First-principles data

ordered PbGeS0.5SeTe0.5, two-dimensional crystal by PBEsol (remark: doubtful: the cell and its end members may not have kept one structure) => energy of mixing from Pb4SSe2Te and Ge4SSe2Te as such sheets 68.33 meV/atom
CuAu-type NaBi, (110)-oriented surface, 12.0 Å film by PBEsol => surface energy 0.39 J/m2
molybdenum phosphide (space group #187), (11-20)-oriented surface, 8.1 Å film by PBE => mean distance to the nearest neighbour 2.420 Å, distance between the film's outermost nuclei 6.746 Å, shortest distance between two atoms 2.388 Å
S (space group P3221), P substituting for S, 1 in 27 by LDA => net spin moment of the cell 1 μB, largest spin moment on one atom 0.247 μB
rock-salt magnesium sulphide, (001)-oriented surface, 15.5 Å film by PW91 (remark: doubtful: it includes the strain energy of another functional's geometry) => surface energy 0.38 J/m2
Nb3C2I (space group #164), neutral boron at an interstitial site, 24-atom cell by r2SCAN => density of states within about 0.4 eV of the Fermi level 0.391 states/eV per atom
2H-zinc sulphide, (11-20)-oriented surface, 7.6 Å film by PET-OMAD-S (machine-learned potential) => surface energy 0.45 J/m2
lithium aluminide, thin (110)-oriented layer, about 11 Å thick by PBEsol => work function 4.02 eV
Sr2MgReO6 (space group Fm-3m), N substituting for O, 1 in 24 by r2SCAN (remark: doubtful: it includes the strain energy of another functional's geometry) => substitution energy 2.99 eV
gallium(II) selenide (space group #194) by MS2 (remark: doubtful: it includes the strain energy of another functional's geometry) => formation energy -0.34 eV/atom; vs experiment: GaSe (phase not stated): formation enthalpy -38 kcal/mol (298 K)
Ga2TeSe, sheet by PBE => ionization energy 5.31 eV
InGa2As3 (space group #44), (010)-oriented surface, 12.5 Å film by HSE03 => calculated smallest direct gap 1.314 eV
ordered Sn0.2Si0.3Ge0.5 (space group #5), neutral missing tin atom, 30-atom cell by r²SCAN+rVV10 => calculated widest gap near the Fermi level 0.438 eV, calculated gap between filled and empty levels 0.000 eV
SnGeO4 (space group Pmn21) by PBE => density 6.345 g/cm³, mean distance to the nearest neighbour 1.962 Å, lattice constant a 3.090 Å, lattice constant b 9.337 Å, lattice constant c 4.633 Å, mean distance from Ge to its 6 nearest neighbours 1.948 Å
WC-type niobium mononitride, (11-20)-oriented surface, 8.9 Å film by PBE => surface energy 2.85 J/m2
MoAl5 (space group #167), tungsten at the molybdenum position, 12.5% W by SCAN => density of states within about 0.4 eV of the Fermi level 0.242 states/eV per atom
rhombohedral trinickel disulfide by revPBE => calculated band gap 0.00 eV; vs experiment: band gap 0 eV (a metal, no gap)
InBP2 (space group R3m), C substituting for P (3-fold site), under -1% of biaxial strain in the (0001) plane (on the ordered crystal's own axes), 1 in 14 by PBE => density of states within about 0.4 eV of the Fermi level 0.182 states/eV per atom
monoclinic NaOH (space group P21/m), (010) surface, 5.1 Å film by r²SCAN+D4 (remark: doubtful: it includes the strain energy of another functional's geometry) => surface energy 0.62 J/m2
Ag2Ti2SiGe (space group Pmn21), (100) surface, 7.6 Å film by r2SCAN => work function 4.26 eV
palladium (space group #225) by PBEsol => density of states within about 0.2 eV of the Fermi level 2.245 states/eV per atom, mean Fermi velocity 2.773 10⁵ m/s
Ti5C2N3 (space group #12), (100)-oriented surface, 4.4 Å film by PET-MAD-S 1.6 (machine-learned potential) => surface energy 4.42 J/m2
manganese ditelluride (space group #205), (001)-oriented surface, 6.7 Å film by PBE => calculated band gap 0.00 eV
Pd2Ni5IrSi8 (space group Cm) by PBE => calculated band gap 0.00 eV